Calculated properties

crystal  space group  case  observed  functional  remark  result
NiFe₄  R3̄m, no. 166  -  -  MACE-MPA-0 (machine-learned potential)  -  elastic modulus C44 66.77 GPa; Hill-averaged Poisson ratio 0.304; polycrystalline P-wave velocity 5.851 km s⁻¹; transverse elastic wave velocity in the polycrystal 3.105 km s⁻¹; Debye temperature (elastic) 454.0 K
galena (PbS)  -  -  highest zone-centre phonon = 65 cm⁻¹ (at 300 K)  rSCAN  without LO-TO splitting  top zone-centre optical mode 65 cm⁻¹
NiCoFe₂B₄  Pm, no. 6  +2% biaxial strain in the (010) plane  -  PBEsol  -  net spin moment 0.16 μ_B/atom
BiOI  -  atomically thin sheet, +3% uniaxial strain along a shortest lattice vector  -  PBE0@PBE  -  theoretical Eg (direct) 3.359 eV
Pb₂ScAsO₆  Imm2, no. 44  -  -  MACE-MPA-0+D3(BJ) (machine-learned potential)  doubtful; without LO-TO splitting  top zone-centre optical mode 730 cm⁻¹
FeRuBi₂O₆  R3, no. 146  -3.6% biaxial strain in the (0001) plane, other dimensions held  -  PBEsol  -  net spin moment 0.37 μ_B/atom
wurtzite BAs  P63mc  -  -  PBEsol  -  elastic modulus C33 375.4 GPa; elastic modulus C44 107.1 GPa
Rb2Sn2H5Br  P4/mmm  -  -  PET-OMAD-S (machine-learned potential)  -  mean atomic volume 20.7 Å³/atom
Al₂NI  P6̄m2, no. 187  -  -  SCAN  -  DOS within ~0.2 eV of EF 0.154 states/eV per atom
beta-CrPO₄  -  -  CrPO4 (Imma): volume = 11.74 Å³/atom (diffraction)  r2SCAN  not the ground state  mean atomic volume 10.3 Å³/atom
Zr₂S₂SeTe  -  atomically thin sheet  -  HSE06  -  theoretical Eg (direct) 0.747 eV
HfNF  F-43m  -  -  PBEsol  -  me* 1.05 mₑ
InAlSb2  P3m1  -1.5% biaxial strain in the (0001) plane  -  PET-OMAD-S (machine-learned potential)  -  mean atomic volume 31.1 Å³/atom
Pb₆SeTe₅  P3̄m1, no. 164  +2% uniaxial strain along [11-20]  -  GFN1-xTB (tight binding)  -  mean atomic volume 29.6 Å³/atom
RuOS  Pmn2₁, no. 31  -1.6% biaxial strain in the (001) plane  -  PBE  -  theoretical Eg (direct) 1.366 eV
A-type La₂O₃  -  -0.8% biaxial strain in the (0001) plane  -  PET-OMat-S+D3(BJ) (machine-learned potential)  -  energy relative to the unstrained structure 1.580 meV/atom; average in-plane normal stress (+ tensile, − compressive) -1.898 GPa
SnWO5  Pm  +1.6% biaxial strain in the (001) plane, other dimensions held  -  HSE06  -  theoretical Eg (direct) 2.399 eV
NaNCO  R3m  -  volume = 13.93 Å³/atom (diffraction)  PET-OMAD-S (machine-learned potential)  -  mean atomic volume 14.3 Å³/atom
Ti₄MgO₈  R3̄m, no. 166  +0.5% biaxial strain in the (0001) plane  -  MACE-MPA-0 (machine-learned potential)  -  energy relative to the unstrained structure 0.555 meV/atom; average in-plane normal stress (+ tensile, − compressive) 1.509 GPa
Al₂PBr  P6̄m2, no. 187  -  -  rev-vdW-DF2  -  volumetric mass density 2.674 g/cc; mean distance to the closest neighbouring atom 2.420 angstrom; unit-cell edge length a 3.799 angstrom; c lattice constant 16.38 angstrom; mean distance between the aluminum site and the 3 closest atoms 2.719 angstrom
CdPbCs₂Cl₆  P4/mmm, no. 123  +1% biaxial strain in the (001) plane  -  HSE06@PBE  -  theoretical energy gap 2.06 eV
InGa3Se3S  P3m1  -1% biaxial strain in the (0001) plane  -  r2SCAN+rVV10  -  hole effective mass (harmonic mean over directions) 0.364 mₑ; energy relative to the unstrained structure 1.869 meV/atom; average in-plane normal stress (+ tensile, − compressive) -1.223 GPa
PbGe3  P-6m2  -  -  PBE  -  mean atomic volume 28.6 Å³/atom
PtP2  C2/c  -  PtP2 (Pa-3): density = 9.238 g/cm³ (300 K)  PBEsol  -  volumetric mass density 8.635 g/cc; mean distance to the closest neighbouring atom 2.252 angstrom; unit-cell edge length a 6.912 angstrom; b lattice parameter 5.828 angstrom; c lattice constant 5.815 angstrom; conventional unit cell angle β 122.4 °